How well do first-principles methods describe Bi14PdBr16 (P-1)?

### Volume
| source | value | notes |
|---|---|---|
| expt. | 35.04 Å³/atom | diffraction |
| r²SCAN+rVV10 | 34.45 Å³/atom | calculated |